crystal  space group  case  method  remark  result  experiment
cadmium silicon arsenide  P-4m2  -  DFT (r2SCAN)  -  density 5.02 g/cm³; energy above competing phases 98 meV/atom; cohesive energy 2.98 eV/atom  CdSiAs2 (chalcopyrite, I-42d): density 5.12 g/cm³ (298 K, X-ray)
KLi2CuSe2  P4/nmm  -  DFT (r2SCAN)  -  formation energy -1.0 eV per atom  -
manganese silicon nitride  Pna2_1  -  hybrid DFT (HSE06)  -  computed least direct gap 4.35 eV  -
Cu2LuScSi2  P-6m2  -  DFT (r2SCAN)  -  density 6.85 g/cm³; energy above competing phases 29 meV/atom; cohesive energy 4.91 eV/atom; states at Fermi level 0.41 per eV per atom  -
Bi2ReO6F  Cc  -  r2SCAN+rVV10  -  magnetic moment 0.0 μB per atom  -
NaCaCrF6  P312  -  r2SCAN+U  -  computed band gap 4.1 eV  -
CuGe2LaMn  P4/nmm  -  DFT (r2SCAN)  -  volume 19 Å³ per atom  -
defect chalcopyrite Al2HgSe4  -  -  hybrid DFT (HSE06)  -  computed least direct gap 2.46 eV  -
CaMn2O6Y  P2_1/m  -  r2SCAN+U  -  magnetic moment 0.7 μB per atom  -
CrIn2Te4  C2  -  r2SCAN+rVV10  the magnetic order is undecided  magnetic moment 0.0 μB per atom  -
AgBiCa  Pnma  -  r2SCAN+rVV10  -  formation energy -0.6 eV per atom  -
molybdenum trichloride  Pmmn  -  r2SCAN+rVV10  -  magnetic moment 0.5 μB per atom  -
B4H2O7  P2_1  -  GW (G₀W₀@r2SCAN)  -  computed band gap 10.7 eV  -
Hf3Pt4Sb4  I-42m  -  DFT (r2SCAN)  -  formation energy -1.0 eV per atom  -
K2ZrF6  C2/c  -  DFT (r2SCAN)  -  volume 14 Å³ per atom  volume 14.49 Å³/atom (295 K, diffraction)
Cs2MnO3  C2  element: Mn  PBEsol+U+V  -  mean U by linear response 6.81 eV; mean V to the ligands by linear response 1.59 eV; d share of the valence-band top by PBEsol+U+V 21 %  -
NiFe2S6  Pnnm  -  DFT (PBE)  -  largest atomic moment 0.69 μB; magnetisation 0.00 T; size of the spin polarisation at Fermi level 0.0 %; lead of parallel spins over the best other order -26 meV per magnetic atom  -
AlF7Pb  Cmme  -  r2SCAN+rVV10  -  mean voltage with Li down to 1.5 V 3.82 V; capacity for Li down to 1.5 V 292 mAh/g; change of volume with Li down to 1.5 V 33 %  -
FrAuO2  Cmcm  -  r2SCANh  -  formation energy -0.8 eV per atom  -
CuO2Os  R-3m  spin polarization neglected  DFT (r2SCAN)  -  density 9.63 g/cm³; cohesive energy 4.81 eV/atom; states at Fermi level 0.974 per eV per atom  -
PdS6Ta2  C2/m  -  rev-vdW-DF2  -  formation energy -0.9 eV per atom  -
C4NbV4  I4/m  -  the learned potential PET-OMATPES, at its own relaxed structure and not DFT's  -  volume in a learned potential, at its own relaxed structure 10.43 Å³ per atom; formation energy in a learned potential, at its own relaxed structures -0.563 eV per atom; energy above rivals in a learned potential, at its own relaxed structures 50 meV per atom  -
CsRb2Au3Bi2  R-3m  -  r2SCAN+rVV10  -  magnetic moment 0.0 μB per atom  -
Ba2LuO6Pa  Fm-3m  -  DD-r2SCANH with spin-orbit coupling  -  excess of the least direct gap over the band gap by DD-r2SCANH 0.02 eV  -